First-principles data

DFT-LDA run on In2AlAs2Sb (No. 44), +2% [001] uniaxial strain finished: length of lattice vector a = 4.242 Å, length of lattice vector b = 4.272 Å, lattice parameter c = 18.49 Å, ρ = 5.235 g cm⁻³, average nearest-neighbor distance ⟨d_NN⟩ = 2.585 Å, minimum first-shell coordination distance d_min of As = 2.503 Å
DFT (PBEsol) run on ZnSiO3 (No. 8), +2% [001] uniaxial strain finished: length of lattice vector a = 11.84 Å, length of lattice vector b = 2.807 Å, lattice parameter c = 6.320 Å, ρ = 4.717 g cm⁻³, average nearest-neighbor distance ⟨d_NN⟩ = 1.738 Å, minimum first-shell coordination distance d_min of Si = 1.606 Å [expt.: unstrained ZnSiO3 (ilmenite, R-3): density 5.253 g/cm³ (X-ray density, powder X-ray diffraction)]
DFT (PBE) run on CaLu2ZrCu4 (No. 166), -1.5% [0001] uniaxial strain finished: length of lattice vector a = 4.795 Å, lattice parameter c = 23.53 Å, ρ = 7.820 g cm⁻³, average nearest-neighbor distance ⟨d_NN⟩ = 2.808 Å, minimum first-shell coordination distance d_min of Zr = 2.759 Å, distance from zirconium to the furthest atom in its first coordination sphere = 2.890 Å
r2SCAN meta-GGA run on WMo2N3 (No. 187) finished: length of lattice vector a = 2.849 Å, lattice parameter c = 17.15 Å, ρ = 11.51 g cm⁻³, average nearest-neighbor distance ⟨d_NN⟩ = 2.169 Å, minimum first-shell coordination distance d_min of Mo = 2.165 Å, distance from molybdenum to the furthest atom in its first coordination sphere = 2.201 Å
DFT (PBE) run on TaWTiN3 (No. 8), +1% [010] uniaxial strain finished: length of lattice vector a = 7.546 Å, length of lattice vector b = 2.929 Å, lattice parameter c = 5.741 Å, ρ = 12.17 g cm⁻³, average nearest-neighbor distance ⟨d_NN⟩ = 2.165 Å, minimum first-shell coordination distance d_min of Ta = 2.170 Å
DFT (PBE) run on TbMnSi2 (No. 62) finished: length of lattice vector a = 6.669 Å, length of lattice vector b = 6.091 Å, lattice parameter c = 6.598 Å
DFT (PBE) run on PbAl2TiO6 (No. 123), external pressure of 10 GPa finished: length of lattice vector a = 3.652 Å, lattice parameter c = 7.332 Å, ρ = 6.876 g cm⁻³, average nearest-neighbor distance ⟨d_NN⟩ = 1.958 Å, minimum first-shell coordination distance d_min of Pb = 2.583 Å, distance from lead to the furthest atom in its first coordination sphere = 2.788 Å
DFT (PBE) run on BaAl2ZrO6 (No. 121) finished: length of lattice vector a = 5.386 Å, lattice parameter c = 7.647 Å, ρ = 5.667 g cm⁻³, average nearest-neighbor distance ⟨d_NN⟩ = 2.038 Å
PBE+U run on ordered Na0.5Li0.5V2O5 (No. 6) finished: length of lattice vector a = 5.030 Å, length of lattice vector b = 3.606 Å, lattice parameter c = 11.54 Å, conventional unit cell angle β = 92.30 deg
DFT (PBE) run on In2AlAs3 (No. 119), -1.2% isotropic strain within the (110) plane finished: length of lattice vector a = 4.261 Å, lattice parameter c = 17.89 Å, ρ = 4.921 g cm⁻³, average nearest-neighbor distance ⟨d_NN⟩ = 2.576 Å, minimum first-shell coordination distance d_min of In = 2.645 Å, distance from indium to the furthest atom in its first coordination sphere = 2.655 Å
PBE+U run on Na2CoSi2O6 (No. 43) finished: length of lattice vector a = 7.241 Å, length of lattice vector b = 21.71 Å, lattice parameter c = 7.509 Å
DFT (PBE) run on CaCdSn2 (No. 123), +1.2% isotropic strain within the (001) plane finished: length of lattice vector a = 4.847 Å, lattice parameter c = 4.526 Å, ρ = 6.088 g cm⁻³, average nearest-neighbor distance ⟨d_NN⟩ = 3.316 Å, minimum first-shell coordination distance d_min of Ca = 3.316 Å, distance from calcium to the furthest atom in its first coordination sphere = 3.427 Å
PBE+D3(BJ) run on LiH2N (No. 138) finished: length of lattice vector a = 3.564 Å, lattice parameter c = 8.769 Å, ρ = 1.369 g cm⁻³, average nearest-neighbor distance ⟨d_NN⟩ = 1.291 Å [expt.: LiH2N (I-4): density 1.18 g/cm³ (298 K)]
DFT (PBEsol) run on FeNiB2 (No. 38), -1% [010] uniaxial strain finished: length of lattice vector a = 3.006 Å, length of lattice vector b = 2.823 Å, lattice parameter c = 7.271 Å, ρ = 7.327 g cm⁻³, average nearest-neighbor distance ⟨d_NN⟩ = 1.955 Å, minimum first-shell coordination distance d_min of Ni = 2.067 Å
DFT (PBEsol) run on Mn2Cu2GeSb (Pmm2) finished: length of lattice vector a = 3.731 Å, length of lattice vector b = 3.834 Å, lattice parameter c = 6.151 Å, ρ = 8.142 g cm⁻³, average nearest-neighbor distance ⟨d_NN⟩ = 2.525 Å, minimum first-shell coordination distance d_min of Cu = 2.514 Å
DFT (PBE) run on beta-tridymite SiO2 finished: length of lattice vector a = 5.277 Å, lattice parameter c = 8.612 Å, ρ = 1.922 g cm⁻³, average nearest-neighbor distance ⟨d_NN⟩ = 1.615 Å, minimum distance from Si to any other atom = 1.615 Å [expt.: a = 5.046, c = 8.256 Å (tridymite), density 2.2 g/cm³ (high tridymite, given as specific gravity)]
DFT (PBE) run on Tm9V4Ru (No. 194) finished: length of lattice vector a = 8.994 Å, lattice parameter c = 9.584 Å
DFT (PBEsol) run on Hf2Ti2VN5 (No. 44) finished: length of lattice vector a = 3.055 Å, length of lattice vector b = 4.332 Å, lattice parameter c = 15.22 Å, ρ = 9.455 g cm⁻³, average nearest-neighbor distance ⟨d_NN⟩ = 2.130 Å
DFT (PBE) run on La2ZnTi3O10 (I-4m2) finished: length of lattice vector a = 3.841 Å, lattice parameter c = 27.40 Å, ρ = 5.313 g cm⁻³, average nearest-neighbor distance ⟨d_NN⟩ = 1.990 Å, minimum first-shell coordination distance d_min of O = 1.802 Å, distance from oxygen to the furthest atom in its first coordination sphere = 1.978 Å
DFT (PBEsol) run on Na4TeO5 (No. 2) finished: length of lattice vector a = 5.706 Å, length of lattice vector b = 5.739 Å, lattice parameter c = 8.534 Å, ρ = 4.029 g cm⁻³, average nearest-neighbor distance ⟨d_NN⟩ = 2.094 Å [expt.: a = 5.563, b = 5.714, c = 8.462 Å (on the paper's own axes)]
DFT (PBE) run on PtNiGeSi (No. 6), +1.5% [010] uniaxial strain finished: length of lattice vector a = 4.985 Å, length of lattice vector b = 3.453 Å, lattice parameter c = 6.646 Å, ρ = 10.29 g cm⁻³, average nearest-neighbor distance ⟨d_NN⟩ = 2.422 Å, minimum first-shell coordination distance d_min of Pt = 2.456 Å
DFT (PBEsol) run on Ti2AuCu (No. 99) finished: length of lattice vector a = 3.189 Å, lattice parameter c = 5.926 Å, ρ = 9.814 g cm⁻³, average nearest-neighbor distance ⟨d_NN⟩ = 2.656 Å
r2SCAN meta-GGA run on CdTeMoO6, isolated sheet finished: length of lattice vector a = 5.278 Å, average nearest-neighbor distance ⟨d_NN⟩ = 1.864 Å, vertical height h between the lowest and highest atoms = 7.824 Å
DFT (PBEsol) run on Na4Au3 (No. 65) finished: length of lattice vector a = 4.957 Å, length of lattice vector b = 20.01 Å, lattice parameter c = 2.837 Å, ρ = 8.059 g cm⁻³, average nearest-neighbor distance ⟨d_NN⟩ = 2.837 Å, minimum first-shell coordination distance d_min of Au = 2.837 Å
r2SCAN meta-GGA run on YScIn2N4 (No. 166) finished: length of lattice vector a = 3.339 Å, lattice parameter c = 31.78 Å, ρ = 6.810 g cm⁻³, average nearest-neighbor distance ⟨d_NN⟩ = 2.327 Å, minimum first-shell coordination distance d_min of In = 2.348 Å, distance from indium to the furthest atom in its first coordination sphere = 2.353 Å
DFT (PBEsol) run on Al5In3P2As2Sb4 (Cm) finished: length of lattice vector a = 13.99 Å, length of lattice vector b = 8.414 Å, lattice parameter c = 10.13 Å, ρ = 4.530 g cm⁻³, average nearest-neighbor distance ⟨d_NN⟩ = 2.518 Å, conventional unit cell angle β = 133.6 deg
DFT (PBEsol) run on MgCd2SeTe2 (No. 156), -1.6% [1-100] uniaxial strain finished: length of lattice vector a = 4.428 Å, lattice parameter c = 10.96 Å, ρ = 5.141 g cm⁻³, average nearest-neighbor distance ⟨d_NN⟩ = 2.709 Å, minimum first-shell coordination distance d_min of Se = 2.641 Å, distance from selenium to the furthest atom in its first coordination sphere = 2.654 Å
r2SCAN meta-GGA run on SiSn (Cm), -0.75% biaxial strain in the (001) plane finished: length of lattice vector a = 13.93 Å, length of lattice vector b = 4.179 Å, lattice parameter c = 6.044 Å, ρ = 4.579 g cm⁻³, average nearest-neighbor distance ⟨d_NN⟩ = 2.484 Å, minimum first-shell coordination distance d_min of Si = 2.343 Å
DFT (PBE) run on LaLuO3 (P3m1), +1.2% biaxial strain in the (0001) plane finished: length of lattice vector a = 3.809 Å, lattice parameter c = 5.917 Å, ρ = 8.081 g cm⁻³, average nearest-neighbor distance ⟨d_NN⟩ = 2.282 Å, minimum first-shell coordination distance d_min of La = 2.365 Å, distance from lanthanum to the furthest atom in its first coordination sphere = 2.667 Å
rVV10 run on ordered PbGeSe1.5Te1.5 (No. 8), -1.5% isotropic strain within the (001) plane finished: length of lattice vector a = 19.33 Å, length of lattice vector b = 4.144 Å, lattice parameter c = 7.521 Å, ρ = 6.666 g cm⁻³, average nearest-neighbor distance ⟨d_NN⟩ = 2.826 Å, minimum first-shell coordination distance d_min of Te = 2.813 Å
DFT (PBE) run on ordered Mg0.5Cd0.25Zn0.25O (No. 160), external pressure of 3 GPa finished: length of lattice vector a = 3.082 Å, lattice parameter c = 30.71 Å, ρ = 5.727 g cm⁻³, average nearest-neighbor distance ⟨d_NN⟩ = 2.159 Å, minimum first-shell coordination distance d_min of O = 2.116 Å, distance from oxygen to the furthest atom in its first coordination sphere = 2.347 Å
DFT (PBEsol) run on Ga2AlAs3 (No. 156), +3% isotropic strain within the (0001) plane finished: length of lattice vector a = 4.144 Å, lattice parameter c = 9.702 Å, ρ = 4.502 g cm⁻³, average nearest-neighbor distance ⟨d_NN⟩ = 2.468 Å, minimum first-shell coordination distance d_min of Al = 2.463 Å, distance from aluminum to the furthest atom in its first coordination sphere = 2.508 Å